According to r²SCAN, Ti<sub>9</sub>C<sub>7</sub>Bi<sub>2</sub> [P-3m1] has a volume of 13 Å³/atom.
According to r²SCAN, Ir<sub>4</sub>ReScCsGe<sub>2</sub> [P4/mmm] has a volume of 21 Å³/atom.
According to r²SCAN, Zr<sub>5</sub>N<sub>7</sub> [C2/m] has a volume of 12 Å³/atom.
According to r²SCAN, Hf<sub>3</sub>ScCaN<sub>5</sub> [P6<sub>3</sub>mc] has a volume of 12 Å³/atom.
According to r²SCAN, AlLiC [Pnma] has a volume of 10 Å³/atom.
According to r²SCAN, IrNi<sub>3</sub>Y<sub>3</sub> [R-3] has a volume of 19 Å³/atom.
According to r²SCAN+U+rVV10, Mo<sub>4</sub>Ni<sub>3</sub>O<sub>15</sub> [P-1] has a volume of 11 Å³/atom.
According to r²SCAN, K2Hf9N12 [C2/m] has a volume of 14 Å³/atom.
At the r²SCAN+rVV10 level, CdTe<sub>3</sub> [P-3m1] shows a volume of 34 Å³/atom.
According to r²SCAN+rVV10, Hg2CdTe2S [Cmc21] has a volume of 31 Å³/atom.
According to r²SCAN+rVV10, Sr3BiO [Pm-3m] has a volume of 27 Å³/atom.
According to r²SCAN, CeSn3O8 [P2/c] has a volume of 13 Å³/atom.
At the r²SCAN+rVV10 level, CsZr3InBi4 [P6/mmm] shows a volume of 34 Å³/atom.
At the r²SCAN+rVV10 level, HgBaS<sub>2</sub> [Pa-3] shows a volume of 30 Å³/atom. As measured, HgBaS2 (Pmc21) has a volume of 27.86 Å³/atom (296 K, diffraction).
According to r²SCAN, Ca6MgO7 [R-3] has a volume of 13 Å³/atom.
At the r²SCAN+U level, La15Cu16PdO48 [Cm] shows a volume of 12 Å³/atom.
According to HSE, BeZnS<sub>2</sub> [I-42d] has a volume of 17 Å³/atom.
At the HSE06+D3 level, GeSi17C18 [Cm] shows a volume of 10 Å³/atom.
According to r²SCAN, ordered Sr<sub>6</sub>Ti<sub>5</sub>Ge<sub>0.5</sub>Si<sub>0.5</sub>O<sub>18</sub> [P2/m] has a volume of 12 Å³/atom.
At the HSE level, Ga<sub>2</sub>ZnMg<sub>2</sub>BaGe<sub>2</sub>O<sub>10</sub>F<sub>2</sub> [C2] shows a volume of 13 Å³/atom.
At the r²SCAN level, AlCu<sub>3</sub>K<sub>2</sub>Te<sub>4</sub> [C222] shows a volume of 27 Å³/atom.
According to r²SCAN, ZrNi<sub>2</sub>Sb [Pmma] has a volume of 16 Å³/atom.
According to r²SCAN, Sr<sub>3</sub>B<sub>2</sub>N<sub>4</sub> [Pm-3m] has a volume of 16 Å³/atom.
At the HSE level, SnZn<sub>4</sub>Cu<sub>3</sub>Ni<sub>2</sub> [R3m] shows a volume of 13 Å³/atom.